Computed values

GGA-PBE gives Ti2SiGe3 (C2, no. 5) a mean density of states in a window of roughly ±0.4 eV centred on EF of 0.375 states/eV per atom.

PBEsol+D3(BJ) predicts that InTe (indium(II) telluride) (P63/mmc, no. 194) has a bulk modulus K of 30 GPa. Experimentally, InTe (I4/mcm) has a bulk modulus of 28.7 GPa (high-pressure diffraction).

r2SCAN meta-GGA gives GaCuSiO4 (I212121, no. 24) (at 3 GPa) a V/N of 11.1 Å^3/atom.

GGA-PBE predicts that W4VSi10 (I4/mmm, no. 139) has a mean density of states in a window of roughly ±0.4 eV centred on EF of 0.213 states/eV per atom.